| Compound | Space group | Case | Functional | Remark | Result | lab value |
|---|---|---|---|---|---|---|
| MgAgCu | P4/nmm, tetragonal | - | PBEsol | without LO-TO splitting | highest zone-center phonon 261 cm-1 | - |
| Ti3Ge | Pm-3n, cubic | neutral Ti vacancy (V(Ti)), supercell size: 32 atoms | r2SCAN | - | mean outward shift of the defect site's first shell of neighbours -0.009 Å; largest shift of a host atom 0.291 Å | - |
| Al5P2As2Sb | Cm, monoclinic | - | BEEF-vdW | doubtful: it includes the strain energy of another functional's geometry | formation energy -0.45 eV/atom | - |
| Zr2V3W | R-3m, rhombohedral | neutral vanadium-on-W antisite, supercell size: 24 atoms | HSE06 | - | density of states within about 0.4 eV of the Fermi level 1.230 states/eV per atom | - |
| layered perovskite NaLaTiO4(100) slab | - | 5.6 Å thick | r2SCAN | - | surface energy 1.06 J/m2 | - |
| MnSn2 | I4/mcm | - | r2SCAN | - | lattice constant a 6.791 Å; lattice constant c 5.434 Å; density 7.749 g/cm³; mean distance to the nearest neighbour 2.825 Å; mean distance from Mn to its 10 nearest neighbours 2.846 Å | a = 6.66, c = 5.44 Å (CuAl2 type, X-ray diffraction) |
| wurtzite InP | - | substitutional Sb impurity at the P site (Sb(P)), 12.5% Sb doping | DD-PBE0 | - | calculated widest gap near the Fermi level 0.801 eV; calculated gap between filled and empty levels 0.801 eV | InP (P63mc): band gap = 1.42 eV (nanostructure, 300 K, photoluminescence) |
| SrBi2O4 | R-3m, rhombohedral | substitutional Sn impurity at the Bi site (Sn(Bi)), 1/8 substitution | HSE06+D3(BJ) | - | calculated gap between filled and empty levels 0.000 eV | - |
| Ba2MgO3 | C2/c, monoclinic | - | HISS | - | calculated band gap 5.78 eV | - |
| VFe8 | I4/mmm, tetragonal | - | PBEsol | doubtful | volume 11.0 Å³/atom | - |
| TiP-type ZrP | - | - | PBEsol | - | density of states within about 0.4 eV of the Fermi level 0.301 states/eV per atom | - |
| CsKAgSb | Ama2, orthorhombic | neutral Cu in an interstitial position (Cu(i)), 32-atom cell, μi = μi(pure element) | HSE06 | doubtful: it includes the strain energy of another functional's geometry | formation energy 2.10 eV | - |
| MnRh2Sb(100) slab | I4/mmm, tetragonal | 4.1 Å thick | r²SCAN+rVV10 | - | magnetic moment 1.24 μB/atom | - |
| Ti3Cu4Si2 | P-62m, hexagonal | - | LDA | - | density of states within about 0.4 eV of the Fermi level 0.530 states/eV per atom | - |
| gamma-GaSe | R3m | - | rev-vdW-DF2 | - | lattice constant a 3.792 Å; lattice constant c 24.01 Å | a = 3.747, c = 23.91 Å (γ) |
| Zr2VMnGe2 | P-4m2, tetragonal | substitutional Cu impurity at the Mn site (Cu(Mn)), 1/4 substitution | PBEsol | doubtful | substitution energy 0.41 eV | - |
| Rb4PtAs2(11-20) slab | R-3m, rhombohedral | 11.6 Å thick | r2SCAN | - | mean distance to the nearest neighbour 2.954 Å; distance between the film's outermost nuclei 8.873 Å; shortest distance between two atoms 2.324 Å | - |
| α-TeO2(100) slab | - | 9.7 Å thick | r2SCAN | - | surface energy 0.46 J/m2 | - |
| Ca2NI | P63/mmc, hexagonal | substitutional Sr impurity at the Ca site (Sr(Ca)), 1/16 substitution | AM05 | doubtful: it includes the strain energy of another functional's geometry | substitution energy 0.21 eV | - |
| MoNi3 | P63/mmc | - | PBEsol | - | volume 11.5 Å³/atom | MoNi3 (Pmmn): volume = 11.90 Å³/atom (diffraction) |
| BiSbTe3 | Pmn21, orthorhombic | two-dimensional crystal, number of layers: 2 | r²SCAN+D3(BJ) | - | mean distance to the nearest neighbour 2.922 Å; height between the outermost atoms 13.10 Å; mean spacing of the layers 7.109 Å | - |
| Bi4STe2Se3 | Cm, monoclinic | - | r²SCANh | doubtful: it includes the strain energy of another functional's geometry | energy of mixing from Bi4STe5 and Bi4SSe5 in the Cm structure 12.56 meV/atom | - |
| Cu2PSe4(101) slab | I-42m, tetragonal | 14.5 Å thick | LDA | - | density of states within about 0.2 eV of the Fermi level 0.836 states/eV per atom | - |
| lacunar spinel Nb4GaS8 | - | neutral O in an interstitial position (O(i)), supercell size: 26 atoms | PBEsol | - | density of states within about 0.4 eV of the Fermi level 0.355 states/eV per atom | - |
| AlB2-type VB2 | - | substitutional Ni impurity at the vanadium site (Ni(V)), 1/8 substitution | rMS-RPBEl | - | density of states within about 0.4 eV of the Fermi level 0.380 states/eV per atom | - |
| Ca4BiTe2I | I4/mmm | neutral Li interstitial, 32-atom cell, from the pure elements | PBEsol | doubtful | formation energy 0.41 eV | - |
| CdSnPAs | P1, triclinic | substitutional S impurity at the P site (S(P)), 1/10 substitution | MS1 | doubtful: it includes the strain energy of another functional's geometry | substitution energy -0.03 eV | - |
| Pd4Te3SeI8 | Cm, monoclinic | - | r²SCAN+D3(BJ) | - | energy of mixing from PdTeI2 and PdSeI2 in the P21/m structure -7.455 meV/atom | - |
| CaNbB4(11-20) slab | P6/mmm, hexagonal | 4.6 Å thick | SevenNet-l3i5 (machine-learned potential) | - | surface energy 1.95 J/m2 | - |
| Bi2Se3O10 | C2/c, monoclinic | substitutional Te impurity at the Bi site (Te(Bi)), 1/4 substitution | WC | - | net spin moment of the cell 1 μB; largest spin moment on one atom 0.294 μB | - |
| rhombohedral Bi2Se3 | R-3m | S substituting for Se (6-fold site), 1 in 21 | LDA | doubtful: it includes the strain energy of another functional's geometry | substitution energy -0.23 eV | - |
| Zn2InAl2(100) slab | I4/mmm, tetragonal | 4.0 Å thick | PET-OMat-S (machine-learned potential) | - | surface energy 0.75 J/m2 | - |